Simulation summary

Compound, Symmetry, Case, Method, Result, experiment
SrCaPd2H4, P4/mmm, species: H2, DFT (r2SCAN), mean energy to give off all its H2 1.21 eV per molecule; mass that it can give off as H2 1.17 %, -
hexagonal Sc2ZrAlC2, "P63/mmc, hexagonal", -, DFT-PBEsol, volume 15.8 Å³ per atom, -
BaSiS3, P63/mmc, -, DFT (r2SCAN), depth of absorption at 30.4 nm by TDDFT 122.3 nm; depth of absorption at 58.4 nm by TDDFT 8.0 nm; reflectance at 30.4 nm by TDDFT 0.52 %; reflectance at 58.4 nm by TDDFT 14.9 %; depth of absorption at 30.4 nm over that at 58.4 nm 15.2, -
orthorhombic Cs3VS4, "Pnma, orthorhombic", -, r²SCAN+rVV10, volume 33.5 Å³ per atom, "volume = 33.38 Å³/atom (153 K, diffraction)"
orthorhombic ferric selenide, "Imm2, orthorhombic", -, DFT (r2SCAN), density 4.74 g/cm³; cohesive energy 3.69 eV/atom, -
trigonal TaRh2B2, "P31, trigonal", -, DFT-PBEsol, net moment 0.00 μB per atom, -
rhombohedral Li3TlTiSe4, "R3m, rhombohedral", "temperature: 600, doping: 21", a relaxation time of 10 fs in r²SCAN with spin-orbit coupling, peak power factor with electrons at 600 K for 10 fs 29.7 μW/(cm K²); peak power factor with holes at 600 K for 10 fs 37.0 μW/(cm K²), -
monoclinic tin(II) sulfide, "C2/m, monoclinic", -, "derived from a calculation of effective masses (r²SCAN on HSE06+D3's structure, without spin-orbit coupling)", mean hole mass within the layers in r2SCAN 0.21 mₑ, -
NaSrPt2H6, P4/mmm, -, linear response in PBEsol, electron-phonon coupling λ 0.39, -
rhombohedral Na2Ca2NCl3, "R-3m, rhombohedral", -, DFT (r2SCAN), net moment 0.00 μB per atom, -
rhombohedral NaSn2Sb2, "R-3m, rhombohedral", pair: Sb Sn, a learned potential, "cost of the cheapest exchange of two atoms by a learned potential, in cells that it relaxed and DFT didn't 0.48 eV; height of the lowest other order in the smallest cells, or in any if it lies clearly below the crystal, by a learned potential, in cells that it relaxed and DFT didn't 47 meV per atom", -
ZnFe6O7, P-6, -, r²SCAN+U, density 5.15 g/cm³; energy above competing phases 51 meV/atom, -